{"formula": "WIrRh2", "sg": "Cmcm", "xc": "BEEF-vdW", "electronic DOS in a window of about ±0.4 eV centered on the Fermi energy [states/eV per atom]": 0.736, "mixing enthalpy with respect to P63/mmc WIr3 and P63/mmc WRh3 [meV per atom]": -5.593}
{"formula": "Nb3MoS8", "sg": "R3m", "case": "(0001) biaxial strain, ε = -3%", "xc": "SOGGA11", "electronic DOS in a window of about ±0.4 eV centered on the Fermi energy [states/eV per atom]": 0.604}
{"formula": "Hf5ZrC", "sg": "Cm", "xc": "r²SCAN", "electronic DOS in a window of about ±0.4 eV centered on the Fermi energy [states/eV per atom]": 0.729, "largest normal-mode wavenumber at the simulation cell's Brillouin-zone center [cm-1]": 557.2, "mixing enthalpy with respect to P-31m Hf6C and P-31m Zr6C [meV per atom]": 1.671}
{"formula": "Ba3Ti2O6", "sg": "I4/mmm", "xc": "PBEsol", "electronic DOS in a window of about ±0.4 eV centered on the Fermi energy [states/eV per atom]": 0.443, "Hill-averaged shear modulus G_H [GPa]": 56.62, "E_Hill [GPa]": 144.8, "C11 [GPa]": 214.5, "C12 [GPa]": 99.40, "C13 [GPa]": 60.86}
{"formula": "Mn3VSe8", "sg": "P-3m1", "xc": "vdW-DF-cx", "electronic DOS in a window of about ±0.4 eV centered on the Fermi energy [states/eV per atom]": 0.614, "spin polarization around the Fermi energy [%]": 12.26, "largest atomic spin magnetic moment [Bohr magnetons]": 2.996}
{"formula": "spinel MgV2O4", "sg": "Fd-3m", "case": "-1.6% uniaxial strain along [001]", "xc": "r²SCAN+rVV10", "remark": "not the ground state", "electronic DOS in a window of about ±0.4 eV centered on the Fermi energy [states/eV per atom]": 0.485, "spin polarization around the Fermi energy [%]": 99.53, "largest atomic spin magnetic moment [Bohr magnetons]": 1.641, "E_strained − E_unstrained [meV per atom]": 0.098, "σ (uniaxial, tension positive) [GPa]": 0.154, "measured": "MgV2O4 (Fd-3m): ordered moment 0.47 μB (for V, the component along c, at a low temperature, by neutron diffraction, on a single crystal)"}
{"formula": "PtPbSe", "sg": "Pca21", "case": "fixed PtSnSe cell", "xc": "rev-vdW-DF2", "electronic DOS in a window of about ±0.4 eV centered on the Fermi energy [states/eV per atom]": 0.186}
{"formula": "La3SnO2", "sg": "Fmmm", "xc": "PBEsol", "electronic DOS in a window of about ±0.4 eV centered on the Fermi energy [states/eV per atom]": 0.450}
{"formula": "Pd8B3C", "sg": "P422", "case": "fixed Co8B3C cell", "xc": "PBEsol+SOC", "electronic DOS in a window of about ±0.4 eV centered on the Fermi energy [states/eV per atom]": 0.312}
{"formula": "GaBiS2", "sg": "P2/c", "xc": "r²SCAN", "electronic DOS in a window of about ±0.4 eV centered on the Fermi energy [states/eV per atom]": 0.110}
{"formula": "HfMoZrCN2", "sg": "Cmcm", "case": "under an applied pressure of 4 GPa", "xc": "rSCAN", "electronic DOS in a window of about ±0.4 eV centered on the Fermi energy [states/eV per atom]": 0.523}
{"formula": "ZrNbSi2O7", "sg": "C2", "xc": "PBEsol", "remark": "doubtful: a missing or small moment may come from starting with too little spin, or none", "electronic DOS in a window of about ±0.4 eV centered on the Fermi energy [states/eV per atom]": 0.282}
{"formula": "Ni4Mn3Cu", "sg": "Fmm2", "xc": "LDA", "electronic DOS in a window of about ±0.4 eV centered on the Fermi energy [states/eV per atom]": 1.445, "spin polarization around the Fermi energy [%]": 2.09, "largest atomic spin magnetic moment [Bohr magnetons]": 2.962}
{"formula": "Sr8RuIr3", "sg": "Pm-3m", "case": "+2% uniaxial strain along [111], other dimensions held", "xc": "r²SCAN", "remark": "doubtful: the average over energy may be far from the value at the Fermi level itself, and can even change the other way", "electronic DOS in a window of about ±0.4 eV centered on the Fermi energy [states/eV per atom]": 0.745}
{"formula": "Co4Rh", "sg": "I4/m", "xc": "PBEsol", "electronic DOS in a window of about ±0.4 eV centered on the Fermi energy [states/eV per atom]": 1.299, "spin polarization around the Fermi energy [%]": -38.76, "largest normal-mode wavenumber at the simulation cell's Brillouin-zone center [cm-1]": 248.8, "largest atomic spin magnetic moment [Bohr magnetons]": 1.760}
{"formula": "VAu5", "sg": "P2/m", "case": "+1.5% biaxial strain in (001), no Poisson relaxation", "xc": "HSE06", "electronic DOS in a window of about ±0.4 eV centered on the Fermi energy [states/eV per atom]": 0.279, "largest atomic spin magnetic moment [Bohr magnetons]": 2.699, "E_strained − E_unstrained [meV per atom]": 6.751, "mean biaxial stress (tension positive) [GPa]": 3.934}
{"formula": "Ti2Ta4CN5", "sg": "P3m1", "xc": "PBEsol", "electronic DOS in a window of about ±0.4 eV centered on the Fermi energy [states/eV per atom]": 0.462, "spin polarization around the Fermi energy [%]": 5.50, "largest atomic spin magnetic moment [Bohr magnetons]": 0.309}
{"formula": "Ca2MgY3Te3Se3", "sg": "Cm", "xc": "N12", "electronic DOS in a window of about ±0.4 eV centered on the Fermi energy [states/eV per atom]": 0.416}
{"formula": "YAg2In", "sg": "I4/mmm", "xc": "LDA", "electronic DOS in a window of about ±0.4 eV centered on the Fermi energy [states/eV per atom]": 0.376}
{"formula": "YTi3Al8", "sg": "R3m", "xc": "r²SCAN+SOC", "electronic DOS in a window of about ±0.4 eV centered on the Fermi energy [states/eV per atom]": 0.456}
{"formula": "ZrS", "sg": "P4/nmm", "xc": "HSE06", "electronic DOS in a window of about ±0.4 eV centered on the Fermi energy [states/eV per atom]": 0.422}
{"formula": "Y6Co4NiPd", "sg": "I4/mmm", "case": "+2.4% [100] uniaxial strain", "xc": "HSE06", "electronic DOS in a window of about ±0.4 eV centered on the Fermi energy [states/eV per atom]": 0.470, "spin polarization around the Fermi energy [%]": 13.05, "largest atomic spin magnetic moment [Bohr magnetons]": 1.621, "E_strained − E_unstrained [meV per atom]": 4.596, "σ (uniaxial, tension positive) [GPa]": 2.672}
{"formula": "ZrSnPt3Se10", "sg": "P3m1", "case": "under an applied pressure of 3 GPa", "xc": "GFN1-xTB (tight binding)", "electronic DOS in a window of about ±0.4 eV centered on the Fermi energy [states/eV per atom]": 0.526}
{"formula": "CrAu2", "sg": "Fmmm", "xc": "LDA", "electronic DOS in a window of about ±0.4 eV centered on the Fermi energy [states/eV per atom]": 0.616, "largest atomic spin magnetic moment [Bohr magnetons]": 2.967}